vdW-DF gives Ga₂AlP₂As (Cm) a ΔE_f of -0.5 eV/atom. HSE03 gives delafossite CuScO2 (R-3m) a calculated electronic band gap of 3.4 eV. Measurements on CuScO2 (R-3m) find an optical gap of 3.88 eV (3-layer polytype, powder, UV-vis absorption spectra). PET-OMAD-S (machine-learned potential) predicts that cubic aluminium arsenide (uniaxially strained by -1.6% along [001]) has a strain energy per atom of 1.128 meV atom⁻¹ and a σ_uniaxial (tensile > 0) of -0.984 GPa. DFT (PBEsol) predicts that cubic strontium difluoride (Fm3̄m) ((110) in-plane biaxial strain of +1.5%) has a ρ_calc of 4.276 g/cm³, a mean nearest-neighbour distance of 2.497 angstrom, a minimum first-shell distance around Sr of 2.497 angstrom, a distance from strontium to the furthest atom in its first coordination sphere of 2.527 angstrom and a strain perpendicular to the (110) plane of -1.269 %. When unstrained SrF2 (cubic, Fm-3m) is measured, the density is 4.277 g/cm³ (single crystal, 300 K). DFT (PBEsol) predicts that Li₂GeN₂ (I4/mmm) has a minimum optical phonon frequency ω_min at the Γ point (imaginary modes negative) of 167.2 cm-1, a ⟨ε_∞⟩ of 4.368, a polarization-averaged long-wavelength refractive index of 2.090 and a linear birefringence (e-ray index minus o-ray index) of 0.484. AM05 predicts that zinc blende indium monophosphide ((001) in-plane biaxial strain of -0.75%) has a calculated E_g (direct) of 0.651 eV. In experiments on unstrained InP (F-43m), the band gap is 1.34 eV (298 K). DFT (PBEsol) gives WMoGe4 (P4/mmm) an electronic density of states near the Fermi level (within about 0.2 eV) of 0.263 states/eV per atom, an intraband plasma frequency ω_p (isotropic average) of 2.888 eV, an in-plane Drude plasma frequency of 2.545 eV, an intraband plasma frequency ω_p (E ∥ c) of 3.474 eV, a ρ × λ (directional average) of 27.65 10⁻¹⁶ Ω m² and a ρ_0λ within the basal plane of 32.64 10⁻¹⁶ Ω m². WC gives diamond (carbon) ((001) in-plane biaxial strain of +1.6%) an orientationally averaged effective hole mass (harmonic average) of 0.338 m_0, a strain energy per atom of 10.04 meV atom⁻¹ and a half-trace of the in-plane stress tensor (compression negative) of 17.02 GPa. Experiment gives unstrained C (diamond, Fd-3m) a hole mass of 1.1 m_e (300 K). DFT (PBE) gives LiF (Fm-3m) (+1% biaxial strain in the (111) plane, other dimensions held) a strain energy per atom of 1.030 meV atom⁻¹ and a half-trace of the in-plane stress tensor (compression negative) of 1.880 GPa. DFT (PBEsol) gives AlBP2 (P3m1) (+3% uniaxial strain along [1-100]) a bulk modulus B_0 of 100 GPa. DFT (PBEsol) gives TaW3 (Cmmm) a calculated electronic band gap of 0.0 eV. DFT (PBEsol) gives cubic gallium monoarsenide ((111) in-plane biaxial strain of +3%) (remark: without LO-TO splitting) a highest optical phonon frequency at Γ of 261 cm-1. As measured, unstrained GaAs (F-43m) has a highest zone-centre phonon of 269.1 cm⁻¹ (polycrystal, 295 K, micro-Raman). DFT (PBEsol) predicts that YNi₂Si₂ (yttrium nickel silicide) (I4/mmm) has a calculated electronic band gap of 0.0 eV. MACE-MPA-0 (machine-learned potential) gives ZrTaSi (zirconium tantalum silicide) (Ima2) an atomic volume of 18 Å³/atom. DFT (PBEsol) predicts that Ga4Sb3N (P-43m) has a ρ_calc of 5.863 g/cm³, a mean nearest-neighbour distance of 2.278 angstrom, an a of 5.712 angstrom, an average distance d_avg from Sb to the 4 nearest atoms of 2.640 angstrom and an average distance d_avg from N to the 4 nearest atoms of 2.062 angstrom. BLYP predicts that Ti₂CN (R3m) (cell parameters taken from Hf₂CN) has an electronic density of states near the Fermi level (within about 0.2 eV) of 0.637 states/eV per atom and an average Fermi velocity of 2.736 10⁵ m/s. DFT (PBEsol) predicts that the Mg-Pd compound MgPd₃ (Pm3̄m) (cell parameters taken from LaPd₃) has a ρ(300 K) of 16 μΩ-cm. PW91 gives hcp Zn (P63/mmc) (+1.5% biaxial strain in the (11-20) plane) an electronic density of states near the Fermi level (within about 0.2 eV) of 0.199 states/eV per atom, an average Fermi velocity of 14.32 10⁵ m/s, an intraband plasma frequency ω_p (isotropic average) of 9.206 eV and a ρ × λ (directional average) of 9.117 10⁻¹⁶ Ω m². When unstrained Zn (P63/mmc) is measured, the plasma energy is 10.01 eV. DFT (PBEsol) gives fcc elemental rhodium a bulk modulus B_0 of 296 GPa. Experimentally, it has a bulk modulus of 276 GPa (fcc). DFT (PBEsol) gives CuAu-ordered Ga₀.₅Al₀.₅N (biaxially strained by +1% in the (001) plane, cell otherwise fixed) a strain energy per atom of 2.452 meV atom⁻¹. DFT (PBEsol) gives CsTiBr₃ (cesium titanium bromide) (P6₃/mmc) an electronic density of states near the Fermi level (within about 0.2 eV) of 0.586 states/eV per atom. DFT (r2SCAN) gives fluorite-type strontium dichloride (uniaxially strained by -1.5% along [111]) a calculated electronic band gap of 6.0 eV. Measurements on unstrained SrCl2 (Fm-3m) find a band gap of 7.5 eV. MACE-MPA-0 (machine-learned potential) predicts that CsCl-type RuGa has an arithmetic mean of the Voigt and Reuss shear moduli of 87.03 GPa, an E_VRH of 226.4 GPa, a stiffness matrix element C11 of 308.6 GPa, a stiffness matrix element C12 of 129.6 GPa, a stiffness matrix element C44 of 85.44 GPa and a Hill-averaged Poisson ratio of 0.301. DFT (PBEsol) predicts that rutile tin(IV) oxide (biaxially strained by -2.4% in the (001) plane, cell otherwise fixed) has a m_e* of 0.20 m_0. Experiment gives unstrained SnO2 (P42/mnm) an electron mass of 0.3 m_e (density-of-states).